TiS (P-6m2), +2.4% biaxial strain in the (11-20) plane
functional: GGA-PBEsol
volume: 14.8 Å3/atom
measured: unstrained TiS (R-3m): volume = 14.86 Å³/atom (diffraction)

W₂RuCo₅ (Amm2), +3% uniaxial strain parallel to [010]
functional: GGA-PBEsol
volume: 11.8 Å3/atom

TlMgSbBr₆ (P-31m)
functional: r²SCAN
volume: 35.6 Å3/atom

Co5Ge (P-3m1), at 2.5 GPa
functional: GGA-PBEsol
volume: 10.7 Å3/atom

C₄H₂₀B₄Cl₂N₂O₆ (P-1), under 2 GPa
functional: rVV10
volume: 8.3 Å3/atom

Ta5Zn3 (I4/mcm)
functional: PET-MAD-S 1.6 (machine-learned potential)
volume: 16.3 Å3/atom

HfMn₂Cu (P4/mmm)
functional: WC
volume: 14.0 Å3/atom

Mg₄HgPbSe₄Te₂ (Cm), (010) biaxial strain, ε = +3%
functional: CHGNet 0.3.0 (machine-learned potential)
volume: 31.6 Å3/atom